Ag3AuTeSe in R3 (-0.8% biaxial strain in the (0001) plane) was studied in HSE, where its computed minimum direct energy gap equals 1.399 eV, its total energy per atom referenced to zero strain equals 0.724 meV atom⁻¹ and its ⟨σ_∥⟩ (tension positive) equals -0.623 GPa.
LuCuO2 in R-3m, #166 was studied in HSE, where its a-axis lattice constant equals 3.445 angstrom, its unit cell dimension c equals 17.13 angstrom, its mass density equals 7.652 g/cm^3, its mean NN distance equals 1.928 angstrom and its mean Cu–neighbor distance (2 nearest neighbors) equals 1.824 angstrom.
Within r²SCAN, RbLaTl2Br6 in R3, #146 (remark: without LO-TO splitting) is found to have an ω_max(Γ) of 153 cm^-1.
Within DD-PBE0, K2MoOBr5 in I4mm is found to have a magnetization M of 0.11 μ_B/atom.
Within HSE, WPd3 in I4/mmm (+2% uniaxial strain along [110]) is found to have a V/N of 14.7 A^3/atom.
Within HSE06+BSE, AlB3N4 in P-43m, #215 (-0.5% uniaxial strain along [110]) is found to have a RI at 589 nm (incl. excitons) of 2.196.
WCrSi2C4 in P3m1, #156 (on the lattice of WMoSi2C4) was studied in rev-vdW-DF2, where its magnetization M equals 0.23 μ_B/atom.
Within PET-MAD-S 1.6 (machine-learned potential), BeZnS2 in P-4m2, #115 (remark: without LO-TO splitting) is found to have an ω_max(Γ) of 573 cm^-1.
Within r²SCAN, Na2LaScSeS3 in Pm, #6 is found to have a V/N of 23.6 A^3/atom.
Within GGA-PBEsol, Rb2AgF5 in P4/mmm, #123 (remark: without LO-TO splitting) is found to have an ω_max(Γ) of 499 cm^-1.
h-BN in P63/mmc (+3.6% shear strain between [11-20] and [0001]) was studied in GFN1-xTB (tight binding) (remark: doubtful: differences from other cells or methods may come from unequal k-meshes, smearings or other settings; without LO-TO splitting), where its ω_max(Γ) equals 1254 cm^-1. When unstrained BN (hexagonal, AA' stacking, P63/mmc) is measured, the highest zone-centre phonon is 1367 cm⁻¹ (infrared spectroscopy).
CaMg2Se3 in Immm, #71 was studied in SG4, where its formation enthalpy equals -1.45 eV per atom.
Within MS-PBEl, BaMgAsF in P4/nmm, #129 is found to have a V/N of 23.9 A^3/atom.
Within r²SCAN, AcAg2BS4 in I222, #23 is found to have a lowest zone-center optical phonon frequency (negative if imaginary) of 14.14 cm^-1.
CuAuCdGeTe4 in I-4, #82 was studied in optB88-vdW, where its formation enthalpy equals -0.03 eV per atom.
CaAgGeSi2 in I4mm, #107 was studied in optB88-vdW, where its V/N equals 20.1 A^3/atom.
Within DFT-LDA, MnSc2O in R3m (remark: doubtful: it includes the strain energy of another functional's geometry) is found to have a formation enthalpy of -1.47 eV per atom.
Within GGA-PBEsol, Rh4Bi4Se3S in R3, #146 (-0.8% uniaxial strain along [11-20]) (remark: without LO-TO splitting) is found to have an ω_max(Γ) of 287 cm^-1.
Lu2PtPd in Fm-3m was studied in TPSS (remark: doubtful), where its Fermi velocity averaged over the Fermi surface equals 7.355 10⁵ m/s.
Within GGA-PBEsol, KGaPo2 in I4/mcm, #140 is found to have an incompressibility of 19 GPa.
Within HISS, Li3VSe2Te2 in Cmm2, #35 (on the lattice of Li3NbSe2Te2) is found to have a lowest zone-center optical phonon frequency (negative if imaginary) of 39.05 cm^-1.
CuAg2C3N3S3 in Cm, #8 (+2.4% biaxial strain in the (001) plane) was studied in DFT-LDA, where its total energy per atom referenced to zero strain equals 3.739 meV atom⁻¹ and its ⟨σ_∥⟩ (tension positive) equals 1.292 GPa.
Cs2SrGe2Se2S2 in C2/m, #12 was studied in mBJ, where its m_h* (harmonic average over directions) equals 0.793 m₀.
CSi13 in R3m, #160 was studied in GGA-PBEsol (remark: without LO-TO splitting), where its ω_max(Γ) equals 722 cm^-1.
Within r²SCAN, FeNiZn2 in P4/mmm, #123 (remark: without LO-TO splitting) is found to have an ω_max(Γ) of 262 cm^-1.
Within r²SCAN, CuPSe in Pmn21 is found to have a lowest zone-center optical phonon frequency (negative if imaginary) of 93.33 cm^-1.
Within GGA-PBEsol, wolframite-type ScNbO4 in P2/c, #13 (+2% uniaxial strain along [001]) (remark: without LO-TO splitting) is found to have an ω_max(Γ) of 804 cm^-1.
LiAlS2 in P63/mmc, #194 was studied in RPA@r²SCAN, where its formation enthalpy equals -1.37 eV per atom.
LaInS2 in R3m, #160 was studied in r²SCAN, where its m_h* (harmonic average over directions) equals 0.444 m₀.
Within HSE, TiHfNbIr in F-43m, #216 is found to have a D(E) averaged from about 0.2 eV below to about 0.2 eV above E_F of 0.940 states/eV per atom and a Fermi velocity averaged over the Fermi surface of 4.092 10⁵ m/s.
Within r²SCAN+D3(BJ), HgNO2 in P21/c, #14 (at 1.5 GPa) is found to have a lowest zone-center optical phonon frequency (negative if imaginary) of 29.27 cm^-1.
Within PET-OMAD-S (machine-learned potential), CaMg3AsSe2Cl in Immm, #71 is found to have a transverse acoustic velocity v_T in polycrystalline form of 2.989 km s⁻¹ and a θ_D from elastic constants of 353.4 K.